Calculated properties

Pb3GeO5 in P-43m | DFT-PBEsol | formation energy from the elements: -1.29 eV/atom
scheelite-type KTcO$_{4}$, -1.6% biaxial strain in the (001) plane | DFT-PBEsol | V/N: 16.5 Å^3/atom; vs measured: unstrained KTcO4 (I41/a): volume = 16.99 Å³/atom (diffraction)
Sn$_{4}$Te$_{5}$S in C2/m, monoclinic | DFT-PBEsol | electronic density of states near the Fermi level (within about 0.2 eV): 0.391 states/eV per atom
FePt$_{6}$Pd in Pmm2, orthorhombic | optB88-vdW | magnetization M: 0.56 μB per atom
In$_{2}$AlGaP$_{2}$As$_{2}$ in P1, triclinic | B3LYP (remark: doubtful: it includes the strain energy of another functional's geometry) | energy per atom referenced to the P2 atomic arrangement: 5.170 meV per atom
CsY2TlS4 in P-6m2 | DFT-r2SCAN | formation energy from the elements: -1.95 eV/atom
SnSi$_{2}$ in P6$_{4}$22, hexagonal | DFT (LDA) (remark: doubtful) | electronic density of states near the Fermi level (within about 0.2 eV): 0.536 states/eV per atom
PbSiGe$_{2}$ in Pmm2, orthorhombic, -0.75% biaxial strain in the (001) plane | DFT-HSE06 | V/N: 25.8 Å^3/atom
cubic Laves phase TiCo$_{2}$ | PET-OMat-S (machine-learned potential) | V/N: 12.2 Å^3/atom; vs measured: volume = 12.55 Å³/atom (diffraction)
Mg$_{2}$HgZnS$_{4}$ in Cm, monoclinic, -1.5% biaxial strain in the (010) plane | DFT-HSE06 | unit cell dimension a: 13.02 Å | b-axis lattice constant: 4.056 Å | cell length c: 6.864 Å | mass density: 4.119 g/cc | mean nearest-neighbour distance: 2.398 Å | min. Zn–1NN distance: 2.332 Å
AgPS in Pnma, orthorhombic, at 1 GPa | DFT-r2SCAN | V/N: 20.4 Å^3/atom
Ba$_{2}$MgBi$_{2}$ in Cmc2$_{1}$, orthorhombic, -0.8% uniaxial strain along [010] | DFT-r2SCAN | longest Mg–neighbour distance in the first coordination sphere: 3.139 Å | mean strain normal to the load axis: 0.255 %